First-principles data

Q: What does PBE give for NaCaIn3P4 (space group P-43m)?
A: The mean atomic volume is 27.1 Å³ per atom.

Task: estimate the r2SCAN result for rock-salt VC.
Answer: mean atomic volume 8.9 Å³ per atom
In experiments on it, the volume is 9.14 Å³/atom (diffraction).

Task: estimate the SevenNet-l3i5 (machine-learned potential) result for Mo7CrN8 (space group P3m1).
Answer: mean atomic volume 10.0 Å³ per atom

Q: What does PBEsol give for YFe2Si2 (space group I4/mmm)?
A: The mean atomic volume is 14.5 Å³ per atom.

Task: estimate the PBE result for Al3SbAs2 (space group P3m1) ((0001)-plane biaxial strain: -1.5%).
Answer: mean atomic volume 25.1 Å³ per atom

Q: What does LDA give for Fe7Co (space group Im-3m)?
A: The mean atomic volume is 10.5 Å³ per atom.

Task: estimate the PBE result for Ge3SiO8 (space group P2/m).
Answer: mean atomic volume 9.3 Å³ per atom

Task: estimate the PBE+D3 result for GaAl2P3 (space group P3m1).
Answer: mean atomic volume 20.5 Å³ per atom

Task: estimate the LDA result for Se3Cl2 (space group P21/c) (uniaxial strain ε = +1.2% along [100]).
Answer: mean atomic volume 23.7 Å³ per atom

Task: estimate the GFN1-xTB (tight binding) result for Ga3PAs2 (space group I-4m2).
Answer: mean atomic volume 23.5 Å³ per atom

Q: What does SevenNet-0 (machine-learned potential) give for Cu2TiSnO6 (space group R3)?
A: The mean atomic volume is 11.3 Å³ per atom.

Task: estimate the LDA result for AlBN2 (space group Pmm2).
Answer: mean atomic volume 10.9 Å³ per atom

Task: estimate the MACE-MPA-0 (machine-learned potential) result for Pb2ZrSnO6 (space group R3m) ((0001)-plane biaxial strain: -1.6%).
Answer: mean atomic volume 14.5 Å³ per atom

Task: estimate the PBEsol result for Au2AgSn (space group Amm2).
Answer: mean atomic volume 18.4 Å³ per atom

Q: What does PBEsol give for PdAuSn8 (space group C222)?
A: The mean atomic volume is 24.2 Å³ per atom.

Task: estimate the PBE result for Sr2NiWS6 (space group Fm-3m).
Answer: mean atomic volume 21.0 Å³ per atom

Q: What does PBE+D4 give for wurtzite AlSb?
A: The mean atomic volume is 29.1 Å³ per atom.
In experiments on AlSb (F-43m), the volume is 28.86 Å³/atom (diffraction).

Q: What does PET-OMat-S (machine-learned potential) give for WGeSi (space group Cm) (uniaxial strain ε = -1.6% along [001])?
A: The mean atomic volume is 14.4 Å³ per atom.

Task: estimate the PBE result for In2PAs (space group R3m).
Answer: mean atomic volume 28.0 Å³ per atom

Task: estimate the PBEsol result for anti-Ruddlesden-Popper Ca4Sb2O (space group I4/mmm) (-3% biaxial strain in the (001) plane).
Answer: mean atomic volume 23.9 Å³ per atom
Experiment gives unstrained Ca4Sb2O (I4/mmm) a volume of 25.53 Å³/atom (diffraction).

Q: What does PBE give for BaTi2O5 (space group C2/m) (-3% biaxial strain in the (001) plane)?
A: The mean atomic volume is 12.9 Å³ per atom.
Experiment gives unstrained BaTi2O5 (C2/m) a volume of 12.68 Å³/atom (diffraction).

Q: What does PBE give for Mg2GeSiN4 (space group Pc) (uniaxial strain ε = -1.5% along [001])?
A: The mean atomic volume is 11.3 Å³ per atom.

Q: What does PBE give for Pb3ZrTi2O9 (space group Pm) (-0.8% biaxial strain in the (010) plane)?
A: The mean atomic volume is 14.2 Å³ per atom.

Task: estimate the PBEsol result for Cu2Hg2N (space group P4/mmm) (remark: doubtful: it relaxed to a cell whose proportions differ from the given one's by over 8%).
Answer: mean atomic volume 16.1 Å³ per atom

Q: What does PBE give for ZrTiSi4 (space group Amm2)?
A: The mean atomic volume is 15.6 Å³ per atom.

Task: estimate the PBE result for rock-salt YBi.
Answer: mean atomic volume 31.7 Å³ per atom

Q: What does SevenNet-l3i5 (machine-learned potential) give for WAu (space group Pm-3m)?
A: The mean atomic volume is 17.0 Å³ per atom.

Q: What does PBE+rVV10L give for CrFeZnAl (space group P4mm)?
A: The mean atomic volume is 13.2 Å³ per atom.

Q: What does PET-OMAD-S (machine-learned potential) give for YSc2BN4 (space group I-4m2)?
A: The mean atomic volume is 11.2 Å³ per atom.

Task: estimate the PBE+D4 result for CuS (space group P42/mmc) (uniaxial strain ε = +1.5% along [110]).
Answer: mean atomic volume 17.7 Å³ per atom
Experimentally, unstrained CuS (P63/mmc) has a volume of 17.04 Å³/atom (diffraction).

Task: estimate the PET-OMAD-S (machine-learned potential) result for HfSnSi2O8 (space group P2).
Answer: mean atomic volume 11.0 Å³ per atom

Q: What does LDA give for Sn5S2Se2Te (space group Imm2) ((010)-plane biaxial strain: +1.5%)?
A: The mean atomic volume is 26.5 Å³ per atom.